Computed values

Q: What does HSE give for rock salt ThS?
A: The ΔH<sub>f</sub> is -2.0 eV per atom.
Experiment gives it a formation enthalpy of -94.5 kcal/mol (single crystal, 298 K).

Task: estimate the BLYP result for chalcopyrite AgFeSe<sub>2</sub> in No. 122.
Answer: ΔH<sub>f</sub> -0.3 eV per atom

Task: estimate the GGA-PBEsol result for CsErZnSe3 in Cmcm.
Answer: volume per atom 29 Å^3/atom
Experimentally, CsErZnSe3 (Cmcm) has a volume of 29.45 Å³/atom (153 K, diffraction).

Q: What does optB86b-vdW give for PtHg<sub>2</sub> in No. 123?
A: The longitudinal acoustic velocity (v<sub>L</sub>) is 3.02 km/s, the transverse sound velocity is 1.38 km/s and the Debye characteristic temperature is 160 K.
As measured, PtHg2 (P4/mmm) has a Debye temperature of 167 K (tetragonal, 199Hg Mössbauer recoil-free fraction).

Q: What does RPBE give for Magnéli phase Ti<sub>4</sub>O<sub>7</sub>?
A: The lattice parameter a is 5.676 Å, the unit-cell parameter b is 7.021 Å, the unit-cell edge length c is 7.233 Å, the unit-cell parameter α is 64.18 °, the angle β between lattice vectors a and c is 70.95 ° and the lattice angle γ is 74.90 °.
When it is measured, a = 5.593 Å (X-ray diffraction, on the paper's own axes).

Q: What does r²SCAN give for scheelite-type PbMoO<sub>4</sub> (remark: the highest of several in any direction)?
A: The ν<sub>LO</sub>(Γ) is 893 1/cm.

Q: What does LAK give for Mg<sub>2</sub>Si in No. 225?
A: The lattice parameter a is 6.314 Å.
Experiment gives it a = 6.351 Å (β, cubic, precipitate phase in Al-Mg-Si alloys).

Task: estimate the LDA result for sinoite (Si<sub>2</sub>ON<sub>2</sub>).
Answer: volume per atom 12 Å^3/atom
Experiment gives it a volume of 11.70 Å³/atom (diffraction).

Q: What does vdW-DF2 give for Pb3BiV3O12 in Cc?
A: The ΔH<sub>f</sub> is -2.2 eV per atom.

Task: estimate the BEEF-vdW result for tetragonal Fe<sub>2</sub>B in No. 140.
Answer: ΔH<sub>f</sub> -0.3 eV per atom
When Fe2B (I4/mcm) is measured, the formation enthalpy is -71.2 kJ/mol (tetragonal).

Q: What does PBE+U give for zinc blende MnS?
A: The highest Γ-point phonon frequency including LO-TO splitting is 333 1/cm and the ν<sub>LO</sub>(Γ) is 333 1/cm.

Q: What does B3LYP give for perovskite NaMnF<sub>3</sub>?
A: The calculated E<sub>gap</sub> is 5.0 eV.

Task: estimate the r2SCANh result for sursassite (Mn<sub>2</sub>Al<sub>3</sub>Si<sub>3</sub>O<sub>11</sub>(OH)<sub>3</sub>).
Answer: ΔH<sub>f</sub> -2.7 eV per atom

Task: estimate the HSE result for Lu5Si3 in P63/mcm.
Answer: ΔH<sub>f</sub> -0.7 eV per atom

Q: What does PET-OMat (a learned potential that was trained on PBE), at its own relaxed structure and not DFT's give for galena (PbS) in Fm-3m?
A: The volume per atom is 27 Å^3/atom.
When PbS (Fm-3m) is measured, the volume is 25.86 Å³/atom (120 K, diffraction).

Q: What does AFQMC, under hydrostatic pressure give for rock salt AgBr (on the r2SCAN structure) (remark: in a supercell of 8 atoms, carried to the infinite crystal by the RPA)?
A: The bulk elastic modulus is 49 GPa.
When it is measured, the bulk modulus is 40.6 GPa (rock salt, single crystal, from stiffness constants).

Q: What does vdW-DF-cx give for VOCl in Pmmn?
A: The ΔH<sub>f</sub> is -1.9 eV per atom.
In the lab, it shows a formation enthalpy of -607 kJ/mol (298 K).

Task: estimate the r²SCAN result for Eu<sub>3</sub>S<sub>4</sub> in No. 220.
Answer: ΔH<sub>f</sub> -2.2 eV per atom

Task: estimate the r²SCAN result for Ca4LaO(BO3)3 in Cm.
Answer: volume per atom 13 Å^3/atom
Experiment gives Ca4LaO(BO3)3 (Cm) a volume of 13.01 Å³/atom (diffraction).

Task: estimate the r2SCAN0 result for TlInP<sub>2</sub>Se<sub>6</sub> in No. 2.
Answer: lattice parameter a 6.497 Å, unit-cell parameter b 7.847 Å, unit-cell edge length c 12.246 Å, unit-cell parameter α 101.84 °, angle β between lattice vectors a and c 93.52 ° and lattice angle γ 111.38 °

Task: estimate the optB86b-vdW result for Ba<sub>3</sub>Er<sub>2</sub>P<sub>4</sub>S<sub>16</sub> in No. 60.
Answer: volume per atom 24 Å^3/atom
Experimentally, it has a volume of 24.56 Å³/atom (293 K, diffraction).

Task: estimate the vdW-DF2 result for K<sub>2</sub>CuGa<sub>3</sub>Se<sub>6</sub> in No. 15.
Answer: volume per atom 29 Å^3/atom
In experiments on K2CuGa3Se6 (C2/c), the volume is 26.18 Å³/atom (293 K, diffraction).

Q: What does vdW-DF3-opt2 give for bixbyite-type Tm<sub>2</sub>S<sub>3</sub>?
A: The volume per atom is 24 Å^3/atom.
Measurements on it find a volume of 24.35 Å³/atom (diffraction).

Q: What does r2SCAN0 give for farringtonite Mg<sub>3</sub>(PO<sub>4</sub>)<sub>2</sub> in No. 14?
A: The calculated lowest direct bandgap is 8.35 eV.